Calculated properties

At the r2SCAN level, monoclinic Al6 Bi1 Ga2 P6 Sb1 (Cm) (under 1 GPa pressure) shows a unit cell dimension a of 27.19 angstrom, a lattice parameter b of 3.967 angstrom, a lattice parameter c of 6.871 angstrom, a ρ of 3.788 g/cc, a mean nearest-neighbour distance of 2.399 angstrom and a distance from phosphorus to the closest atom in its first coordination shell of 2.353 angstrom.
At the optB88-vdW level, triclinic Cd1 Cu2 Se1 Sn1 Te3 (P1) (remark: doubtful: it includes the strain energy of another functional's geometry) shows an energy relative to the Cm ordering of 1.499 meV atom⁻¹.
According to PET-OMat-S (machine-learned potential), tetragonal As2 Co6 La1 (P4/mmm) has a bulk modulus K of 117 GPa.
According to AM05, Ba2Pt3CuSn4 (P-4m2) has a density of states N(E) averaged over approximately EF ± 0.2 eV of 0.504 states/eV per atom.
At the PBEsol level, monoclinic ordered Hf0.75Ti0.25RhSi (Pm) shows a heat of formation of -1.09 eV per atom.
At the LDA (VWN) level, tetragonal Mo1 Rh4 Ti5 (P4/mmm) shows a density of states N(E) averaged over approximately EF ± 0.2 eV of 0.927 states/eV per atom.
Experimentally, unstrained YNbO4 (C2/c) has a band gap of 4.1 eV (powder, absorption edge and luminescence excitation). At the LDA level, fergusonite yttrium niobate (C2/c) ((010)-plane biaxial strain: -1.5%) shows a calculated min. direct gap of 3.742 eV.
At the r2SCAN level, trigonal Al4 As5 B2 Sb1 (P3m1) shows a heat of formation of -0.15 eV per atom.
According to HSE06, tetragonal Cs1 Mn1 O4 Rb2 (I-4) (fixed CsRb2ReO4 cell) has a largest local spin magnetic moment μ_spin of 1.796 μ_B.
According to HSE06+D3(BJ), trigonal Hf1 Mo1 S2 Te2 (P3m1) (remark: doubtful: it includes the strain energy of another functional's geometry) has a heat of formation of -0.84 eV per atom.
When CuAlS2 (I-42d) is measured, the volume is 18.38 Å³/atom (diffraction). According to PBEsol, CuAu-ordered copper aluminum disulfide has an atomic volume of 18.2 Å3/atom.
At the PBEsol level, tetragonal Al1 Ga1 S4 Zn1 (I-4) shows a calculated min. direct gap of 2.848 eV.
At the r²SCAN+rVV10 level, CuAl4MnSe8 (R3m) shows a density of states N(E) averaged over approximately EF ± 0.4 eV of 0.145 states/eV per atom, a spin polarisation near the Fermi level of 94.61 % and a largest local spin magnetic moment μ_spin of 4.064 μ_B.
At the HSE06 level, hexagonal C1 O1 V2 (P63/mmc) (+1.2% shear, axes [0001] and [1-100]) shows a density of states N(E) averaged over approximately EF ± 0.2 eV of 0.333 states/eV per atom, a strain energy per atom of 0.375 meV atom⁻¹ and a shearing stress of 1.124 GPa.
At the r2SCAN level, tetragonal As1 Zr3 (I-4) shows an atomic volume of 20.9 Å3/atom.
According to HISS, Mn2Al3Ga3 (C222) has a density of states N(E) averaged over approximately EF ± 0.2 eV of 0.318 states/eV per atom, a spin polarisation near the Fermi level of -13.45 % and a largest local spin magnetic moment μ_spin of 3.803 μ_B.
At the HISS level, triclinic C7H5NS5 (P-1) (uniaxially strained by -1.5% along [100]) shows an electron effective mass of 1.59 m_0.
According to HSE06, orthorhombic La3 Mg2 O8 Y1 (Amm2) has a calculated min. direct gap of 4.190 eV and a median of the energy distribution of optical transitions of 9.573 eV.
In the lab, unstrained YPb3 (L1_2, Pm-3m) shows a band gap of 0 eV (a metal, no gap). According to mBEEF, YPb3 (Pm-3m) (on the lattice of CaPb3) has a calculated band gap Eg of 0.00 eV.
At the r2SCAN level, orthorhombic Ca1 Ir1 Pd1 (Imma) shows a reflectivity R(λ = 589 nm) of 61.60 %, a 589 nm refractive index of 2.562, an Im(ñ) at 589 nm of 3.742, a 193 nm refractive index of 1.327 and an Im(ñ) at 193 nm of 1.538.
According to MACE-MPA-0 (machine-learned potential), cubic Au1 Na3 Te2 (I4132) (uniaxially strained by +2.4% along [111]) has a strain energy per atom of 1.504 meV atom⁻¹ and a uniaxial normal stress (compression negative) of 0.626 GPa.
At the MS2 level, hexagonal chromium diarsenide (CrAs2) (P63/mmc) shows an atomic volume of 16.7 Å3/atom.
According to HSE06, tetragonal As1 Ba2 H1 (P4/nmm) has a unit cell dimension a of 4.977 angstrom, a lattice parameter c of 9.250 angstrom, a ρ of 5.081 g/cc and a mean nearest-neighbour distance of 2.764 angstrom.
According to BEEF-vdW, trigonal Ca3 Cu2 Hg2 P4 (P-3m1) has a heat of formation of -0.55 eV per atom.